Ta2O5 [I4/mmm], no spin; HSE06; cell volume per atom: 14 Å³ per atom [experimental value: Ta2O5 (Pmmm): volume = 12.73 Å³/atom (diffraction)]
Ba4Nb9HO16 [Cmmm]; r2SCAN; cell volume per atom: 13 Å³ per atom
Cd2HgSiO5 [P4/nmm, tetragonal]; r2SCAN; cell volume per atom: 13 Å³ per atom
Bi2Mg2Li4Se [P-3m1, trigonal]; r²SCAN+rVV10; cell volume per atom: 23 Å³ per atom
Os2Ti5O2 [P4/mmm, tetragonal]; r2SCAN; cell volume per atom: 13 Å³ per atom
TiYLaO5 [Pnma, orthorhombic]; HSE06; cell volume per atom: 14 Å³ per atom
B4AsP3 [Pmn2_1, orthorhombic]; r2SCAN; cell volume per atom: 12 Å³ per atom
As2S3 [P2_1/c, monoclinic]; HSE06+D3; cell volume per atom: 22 Å³ per atom [experimental value: volume = 23.38 Å³/atom (diffraction)]
CdLi4Si2Te3Se4 [C2, monoclinic]; r²SCAN+rVV10; cell volume per atom: 26 Å³ per atom
Lu2Pr2BaO7 [Cmc2_1, orthorhombic]; r²SCAN+rVV10; cell volume per atom: 16 Å³ per atom
Zn2La2SbAsO2 [P4mm, tetragonal]; HSE06; cell volume per atom: 20 Å³ per atom
K3SrCaY3Mn4O16 [Cm]; r2SCAN; cell volume per atom: 12 Å³ per atom
Ta2Sc4C5 [P-3m1, trigonal]; r2SCAN; cell volume per atom: 13 Å³ per atom
VCu3O4 [C222, orthorhombic]; r²SCAN+U; cell volume per atom: 14 Å³ per atom
GeMo2O8 [Pnnm, orthorhombic]; HSE06; cell volume per atom: 16 Å³ per atom
LiC5 [Cmmm]; r2SCAN; cell volume per atom: 8 Å³ per atom